Simulation summary

holmium oxychloride (HoOCl) (#129) / GGA-PBE / volume 17.0 Å³/atom; vs experiment: volume 16.68 Å³/atom (diffraction)
Sn₂SI₂ (#12) / HSEsol / volume 35.2 Å³/atom; vs experiment: Sn2SI2 (Pnma): volume 32.63 Å³/atom (diffraction)